Volume: calculated and measured

half-Heusler LiAlGe. Calculations give 18.13 Å³/atom with DFT-PBE, 17.22 Å³/atom with DFT (LDA), 17.72 Å³/atom with DFT (r2SCAN), 17.61 Å³/atom with PET-OMAD-S (machine-learned potential) and 17.75 Å³/atom with hybrid DFT (HSE06). Measurements give 17.81 Å³/atom (293 K, diffraction).

Ba2(H2PO3)2(C2O4) (C2/c). Calculations give 12.2 Å³/atom with r2SCAN+rVV10. In the lab it is 12.33 Å³/atom (120 K, diffraction).

MgB4 (Pnma). Calculations give 8.83 Å³/atom with PBE0, 8.83 Å³/atom with hybrid DFT (HSE06), 8.88 Å³/atom with DFT (r2SCAN), 8.6 Å³/atom with DFT (LDA) and 8.95 Å³/atom with DFT-PBE. Experiment gives 9.04 Å³/atom (diffraction).

Sr(NO3)2 (Pa-3). Calculations give 13.02 Å³/atom with DFT (r2SCAN), 13.41 Å³/atom with hybrid DFT (HSE06), 13.41 Å³/atom with PBE0, 12.92 Å³/atom with DFT-PBEsol and 13.82 Å³/atom with DFT-PBE. Experiment gives 13.09 Å³/atom (diffraction).

CeAu2Si2 (I4/mmm). Calculations give 19.26 Å³/atom with DFT-PBE, 18.22 Å³/atom with DFT (LDA), 19.39 Å³/atom with PET-OMat-S (machine-learned potential), 18.42 Å³/atom with DFT-PBEsol and 19.12 Å³/atom with DFT (r2SCAN). Measurements give 19.16 Å³/atom (diffraction) and 18.89 Å³/atom (diffraction).

pinchite (Hg5O4Cl2). Calculations give 18.8 Å³/atom with r2SCAN+rVV10 and 19.23 Å³/atom with DFT (r2SCAN). In the lab it is 18.49 Å³/atom (diffraction) and 18.88 Å³/atom (diffraction).

LaPt5 (P6/mmm). Calculations give 18.68 Å³/atom with DFT (r2SCAN), 18.44 Å³/atom with PET-OMAD-S (machine-learned potential), 18.01 Å³/atom with DFT (LDA), 19.01 Å³/atom with DFT-PBE and 18.15 Å³/atom with AM05. In the lab it is 18.42 Å³/atom (diffraction).

CaAlH5 (P21/c). Calculations give 9.91 Å³/atom with DFT (r2SCAN). Measurements give 10.15 Å³/atom (diffraction).

CeGa6 (P4/nbm). Calculations give 19.96 Å³/atom with DFT-PBE and 19.92 Å³/atom with DFT (r2SCAN). In the lab it is 20.07 Å³/atom (diffraction).

Rb2NaMnF6 (I4/mmm). Calculations give 16.05 Å³/atom with DFT-PBE, 15.49 Å³/atom with hybrid DFT (HSE06), 15.07 Å³/atom with DFT-PBEsol, 14.71 Å³/atom with r2SCAN+U+rVV10 and 15.01 Å³/atom with DFT (r2SCAN). Measurements give 15.15 Å³/atom (diffraction).

(H3O)NO3 (Pna21). Calculations give 8.65 Å³/atom with r2SCAN+rVV10. In the lab it is 9.20 Å³/atom (diffraction).

Ta2Co (I4/mcm). Calculations give 15.22 Å³/atom with TM, 14.69 Å³/atom with DFT (LDA), 15.06 Å³/atom with DFT-PBEsol, 15.23 Å³/atom with hybrid DFT (HSE06) and 15.26 Å³/atom with HSE03. Experiment gives 15.49 Å³/atom (diffraction).

C8H7N3O3 (Cc). Calculations give 9.67 Å³/atom with r2SCAN+rVV10. In the lab it is 10.13 Å³/atom (120 K, diffraction).

C7H6ClNO2 (P-1). Calculations give 10.23 Å³/atom with CHGNet 0.3.0+D3(BJ) (machine-learned potential), 10.61 Å³/atom with HSE06+D3, 10.04 Å³/atom with r2SCAN+rVV10, 10.2 Å³/atom with r2SCAN+D3(BJ) and 10.19 Å³/atom with rVV10. Experiment gives 10.99 Å³/atom (293 K, diffraction).

CsLiBaP2O7 (P21/c). Calculations give 16.58 Å³/atom with DFT (r2SCAN). In the lab it is 16.47 Å³/atom (296 K, diffraction).

C4H10ClN (Pnma). Calculations give 8.83 Å³/atom with r2SCAN+rVV10. Measurements give 9.74 Å³/atom (200 K, diffraction).